C4Ta3Ti in P4/mmm, tetragonal, neutral Ti monovacancy, 32-atom supercell; DFT (PBEsol); average outward displacement of the defect's nearest neighbors 0.057 Å; max. displacement of host atoms 0.074 Å
ScAlO3 perovskite in Pnma, (001) surface, 4.9 Å film; DFT (PBE) (remark: doubtful: it includes the strain energy of another functional's geometry); surface energy γ 1.56 J m-2
Ge3Se2SnTe2 in Cm, monoclinic; DFT (PBEsol) (remark: doubtful); directional harmonic mean hole mass ⟨1/mh*⟩⁻¹ 0.183 m0
BiSbSe2Te in R3m, sheet, 2 layers; optB88-vdW; computed VBM–CBM gap 0.62 eV [observed: bulk BiSbSe2Te (alloy, R-3m): band gap 0.16 eV (300 K, onset of infrared transmittance)]
Cd3S2Se2Zn in P3m1, trigonal, neutral Se monovacancy (next to 4 Cd), 32-atom simulation cell, with respect to the elemental phases; DFT (PBEsol); defect formation energy 2.38 eV
AlAs3GaIn in Cm, monoclinic, (010) facet, 8.3 Å thick; PET-OMAD-S+D3(BJ) (machine-learned potential); surface energy γ 0.89 J m-2
CdMgO6Zn4 in P3m1, trigonal; HSE06@PBE; computed largest Eg near the Fermi energy 1.800 eV; computed energy of the lowest unoccupied state relative to the highest occupied state 1.800 eV
O2PbZn in P4mm, tetragonal, freestanding sheet, 2-layer; HSE06 hybrid DFT; computed Eg (direct) 3.255 eV
Cd5HgS6 in Cm, monoclinic, (010) facet, 12.6 Å thick; r2SCAN meta-GGA; IP 6.10 eV
ordered Mg0.25Zn0.75O in P3m1, trigonal, Li on the Mg site, substituted fraction x = 1/4; r2SCAN meta-GGA; substitutional energy 3.48 eV
In2Al3Sb5 in Cm, Ga substituting for In (site 1 of 2), 1 in 6; DFT (PBE); cell length a 7.791 Å; lattice parameter b 4.500 Å; lattice constant c 18.53 Å; average distance from the dopant site to its 4 nearest neighbors 2.685 Å; atomic volume change ΔΩ/Ω0 -1.314 %
Co2HfSi2W in Pmc2_1, orthorhombic, (010) facet, 21.2 Å thick; DFT (PBE); avg. NN distance rNN 2.396 Å; geometric slab thickness excluding atomic radii 19.98 Å; closest atom–atom distance 2.259 Å